Simulation summary

compound, space group, case, theory, remark, result, experiment
Sb2Se3, Pnma, "Cl atom occupying a Se lattice site (Cl_Se) (3-fold site), 1 out of 24", PBE+D3(BJ), -, theoretical largest eigenvalue gap in the neighborhood of the Fermi level 0.774 eV; theoretical HOMO-LUMO gap 0.000 eV, "undoped Sb2Se3 (orthorhombic, (Sb2Se3)n ribbons along c, Pnma): band gap 1.29 eV (single crystal, 300 K, optical absorption)"
Hf8C5, R-3m, "neutral vacancy on the C sublattice (V_C) (site 3 of 3), 26 atoms per supercell", r2SCAN meta-GGA, -, average outward relaxation of the first-neighbor shell around the defect 0.057 Å; largest displacement magnitude among host-lattice atoms 0.061 Å, -
Mg2CdZnO4, P3m1, -, DFT (PBE), -, length of lattice vector a 3.362 Å; lattice constant c 10.92 Å; ρ_calc 4.510 g/cm^3; nearest-neighbor distance averaged over all atoms 2.013 Å; minimum nearest-neighbour distance 1.978 Å, -
LaY3O4I4, I4mm, -, vdW-DF-cx, -, formation energy per atom -3.10 eV/atom, -
Bi2BrICl4, -, atomically thin sheet, DFT (PBEsol), -, formation energy per atom -0.93 eV/atom, -
MgZnO2 (11-20) surface, R3m, film thickness 9.8 Å, DFT-LDA, -, VBM depth below vacuum 5.83 eV, -
AuGa, -, "film with its surfaces parallel to the (001) planes, ~9 Å thick", rev-vdW-DF2, -, WF 4.46 eV, -
WC-type TaN, -, "Hf atom occupying a Ta lattice site (Hf_Ta), 1 out of 18", PET-OMAD-S (machine-learned potential), -, ΔE_sub -0.59 eV, -
Ni2Ge, P63/mmc, "(11-20) surface, 7.9 Å film", PW91, -, "near-Fermi-level density of states (DOS, window half-width ≈ 0.2 eV) 0.679 states/eV per atom", -
VMnAlC, P-6m2, "Sn substituting for Al (next to 6 Al and 6 Mn), 25% Sn", RPBE, -, "near-Fermi-level density of states (DOS, window half-width ≈ 0.4 eV) 0.763 states/eV per atom; spin polarization P close to the Fermi level 4.60 %; net spin magnetisation per cell 5.892 μ_B; highest spin moment of any atom 1.504 μ_B", -
ZrTiGeSi3, C2, "(100) surface, 6.5 Å film", DFT-LDA, -, "near-Fermi-level density of states (DOS, window half-width ≈ 0.2 eV) 0.577 states/eV per atom", -
Al4P2AsSb (010) surface, Cm, film thickness 10.1 Å, LAK, -, E_vac − E_CBM 4.28 eV, -
CuOsO3, R-3c, -, PBE+U, -, "near-Fermi-level density of states (DOS, window half-width ≈ 0.4 eV) 0.660 states/eV per atom", -
MgSnAs2 (11-20) surface, R3m, film thickness 8.6 Å, BLYP, -, VBM depth below vacuum 4.87 eV, -
Sn4TeSSe6, Cm, -, DFT-LDA, -, cell volume per atom 25.0 Å³ per atom, -
In3Sn, I4/mmm, -, MACE-MPA-0 (machine-learned potential), doubtful: the cell and its end members may not have kept one structure, "mixing enthalpy (reference states: In and Sn, both in space group I4/mmm) -1.655 meV/atom", -
InGaSe2, P63mc, -, PBE+D3(BJ), -, m_h* (harmonic average over directions) 0.135 m_e; Hill shear modulus 16.27 GPa; Young's modulus (Voigt–Reuss–Hill average) 41.05 GPa; C11 74.35 GPa; C12 21.95 GPa, -
CoNiSi4 (100) surface, P4/nmm, film thickness 5.7 Å, DFT (PBE), -, WF 4.86 eV, -
cubic diamond (C), -, "(111) surface, H-passivated thin film, t = 12.4 Å", LAK, -, theoretical bandgap 3.14 eV, "bulk C (diamond II, Fd-3m): band gap 5.47 eV"
In2Ga3Sb5 (100) surface, Imm2, film thickness 8.9 Å, WC, -, E_vac − E_CBM 3.80 eV, -
Bi2Sb2S3Te3, -, atomically thin sheet, DFT (PBE), -, theoretical largest eigenvalue gap in the neighborhood of the Fermi level 0.722 eV; theoretical HOMO-LUMO gap 0.722 eV, -
Ga3Al3PSb5, P3m1, "neutral vacancy on the Ga sublattice (V_Ga) (site 2 of 3), 36-atom simulation cell, with respect to the elemental phases", PET-OMat-S (machine-learned potential), -, formation energy 2.00 eV, -
Ta3SiGe5, C2, -, DFT (PBEsol), -, formation energy per atom -0.35 eV/atom, -
Ga3AlP2As2 (010) surface, Cm, film thickness 5.9 Å, HSE06@PBE, -, E_vac − E_CBM 4.76 eV, -
CuZn2As2O8 (001) surface, P-1, film thickness 12.6 Å, DFT (PBEsol), -, surface energy 0.29 J/m2, -
Al2NP, R3m, "neutral interstitial N (N_i), -1.5% biaxial epitaxial strain on (0001) (ordered-phase indexing), 28-atom simulation cell", DFT (PBEsol), -, largest displacement magnitude among host-lattice atoms 1.048 Å, -
Be2Zn3S2Te3, Cm, -, DFT (PBE), -, length of lattice vector a 6.974 Å; lattice constant b 4.041 Å; lattice constant c 16.59 Å; ρ_calc 4.742 g/cm^3; nearest-neighbor distance averaged over all atoms 2.354 Å; average S nearest-neighbor distance 2.077 Å, -
L10 PdNi, -, -, MACE-MPA-0 (machine-learned potential), -, C44 113.2 GPa; Poisson's ratio (Hill) 0.316; longitudinal acoustic velocity (polycrystalline average) 5.138 km s⁻¹; polycrystalline transverse sound velocity 2.667 km s⁻¹; Debye temperature from elastic constants 375.6 K, -
RbLuO2, R-3m, "neutral interstitial H (H_i), 28 atoms per supercell", r2SCAN meta-GGA, -, net spin magnetisation per cell 1 μ_B; highest spin moment of any atom 0.076 μ_B, -
InGaAlAs3, P3m1, "Si atom occupying an In lattice site (Si_In), 1 out of 4", DFT (PBEsol), -, length of lattice vector a 4.100 Å; lattice constant c 9.963 Å; mean dopant-site bond length (CN = 4) 2.395 Å; change in average atomic volume -1.811 %, -
β-Si3N4, -, "neutral vacancy on the N sublattice (V_N) (site 1 of 2), 28 atoms per supercell", DFT (PBE), -, net spin magnetisation per cell 1 μ_B; highest spin moment of any atom 0.272 μ_B, -
3C-GaP (110) surface, -, film thickness 7.8 Å, DFT (PBEsol), -, surface energy 0.86 J/m2, "surface energy 1.5 J/m² (single crystal, (110) face, indentation bend fracture)"